Computed values

Crystal & Symmetry & System & observed & Theory & Remark & Result \\
\hline
Al$_5$InN$_6$ & P31m & (10$\bar{1}$0) face, d$_{slab}$ = 9.6 Å & - & PET-MAD-S 1.6 (machine-learned potential) & - & surface energy per unit area 2.3 J m-2 \\
GaAl2As3 & I-4m2 & (100) surface, 4.0 Å film & - & PBE+D3(BJ) & - & VBM depth below vacuum 5.4 eV \\
fluorite-type PtAl$_2$ & Fm$\bar{3}$m & neutral O interstitial defect, supercell of 24 atoms & - & DFT (PBE) & - & electronic density of states near the Fermi level (within about 0.4 eV) 0.358 states/eV per atom \\
SrPbBr$_2$I$_2$ & C2/m & - & - & PBE+D3(BJ) & - & computed bandgap energy 2.7 eV \\
SiO$_2$ & - & (001)-oriented film, approximately 9 Å thick, with S on the outermost O sites & - & DFT (PBE) & - & VBM depth below vacuum 7.1 eV \\
Sb$_2$Se$_3$ & Pnma & - & volume = 27.09 Å³/atom (diffraction) & PBE+D3(BJ) & - & cell volume per atom 26 Å^3/atom \\
ordered Hf$_{0.25}$Zr$_{0.25}$Ti$_{0.5}$Si$_2$ & Cm & - & - & SevenNet-l3i5 (machine-learned potential) & - & K$_0$ 147 GPa \\
CuInSSe & R3m & Pb substituting for In, 1 in 7 & - & PET-MAD-S 1.6 (machine-learned potential) & - & energy of substitution 1.1 eV \\
VTaO$_4$ & Cmmm & (100) face, d$_{slab}$ = 6.6 Å & - & DFT (PBEsol) & - & electronic density of states near the Fermi level (within about 0.2 eV) 0.321 states/eV per atom; spin polarization ratio near the Fermi energy 43.00 %; maximum spin magnetic moment on a single atom 1.462 μB \\
LiCu$_2$P$_2$ & I4/mmm & neutral P on the Li site, pure-element reservoirs, 25-atom supercell & - & PET-OMAD-S (machine-learned potential) & - & energy of formation 3.1 eV \\
Na$_2$HgO$_2$ & - & (110)-oriented film, approximately 7 Å thick, with Pb on the outermost Hg sites & - & DFT (PBE) & - & VBM depth below vacuum 4.4 eV \\
ordered Ge$_{0.5}$Si$_{0.5}$O$_2$ & I4$_1$md & (110) face, d$_{slab}$ = 4.3 Å & - & DFT (PBEsol) & - & VBM depth below vacuum 8.7 eV \\
Pb2CdAs2 & Cmc21 & (100) surface, 9.0 Å film & - & DFT (PBE) & - & surface energy per unit area 0.4 J m-2 \\
InTeI & P2$_1$/c & - & a = 8.076, b = 7.731, c = 8.407 Å (on the paper's own axes), density = 5.07 g/cm³ (monoclinic, experimental density, not X-ray) & r²SCAN+D3(BJ) & - & lattice parameter a 8.141 Å; lattice constant b 7.750 Å; c 8.424 Å; crystallographic density D$_x$ 5.181 g/cm³; average nearest-neighbor distance 2.756 Å; interaxial angle β in the conventional cell 117.0 degrees \\
MoTe$_2$ & - & 2D sheet & - & DFT (PBEsol) & - & lattice parameter a 3.484 Å; distance between the outermost atomic planes 3.604 Å \\
La$_2$YAlO$_6$ & P2$_1$ & - & - & RPBE & - & effective mass of electrons 0.62 m0 \\
Ge$_2$Sb$_2$S$_5$ & P$\bar{3}$m1 & 2D sheet, number of layers: 1 & - & rev-vdW-DF2 & - & VBM depth below vacuum 5.8 eV \\
Sr$_2$NF & R$\bar{3}$m & (11$\bar{2}$0) face, d$_{slab}$ = 3.8 Å & - & PBE+D3(BJ) & doubtful: it includes the strain energy of another functional's geometry & surface energy per unit area 0.9 J m-2 \\
Al$_3$Ag & Pm$\bar{3}$m & (111) face, d$_{slab}$ = 4.7 Å & - & PBE+D3 & - & electronic density of states near the Fermi level (within about 0.2 eV) 0.655 states/eV per atom \\
CuSn5O6 & P4mm & - & - & rev-vdW-DF2 & - & electronic density of states near the Fermi level (within about 0.4 eV) 0.141 states/eV per atom \\
HfSn$_2$S$_5$Se & P3m1 & neutral Sn self-interstitial, pure-element reservoirs, 36-atom supercell & - & r²SCAN+D3(BJ) & doubtful & energy of formation 0.8 eV \\
ordered W$_{0.5}$Mo$_{0.5}$GeSi & C2/m & - & - & DFT (PBEsol) & - & ΔE$_f$ -0.3 eV/atom \\
In$_9$Ga$_3$Se$_6$Te$_5$S & P31m & - & - & r²SCAN+D4 & doubtful: it includes the strain energy of another functional's geometry & E$_{mix}$ (ref. In$_3$GaSe$_2$S$_2$ and In$_3$GaSe$_2$Te$_2$, both P3m1) -0.837 meV/atom \\
Sn$_2$PbGe$_3$Se$_6$ & - & 2D sheet & - & DFT (PBE) & - & enthalpy of mixing from the two-dimensional end members SnGeSe$_2$ and PbGeSe$_2$ of the same structure type -0.389 meV/atom \\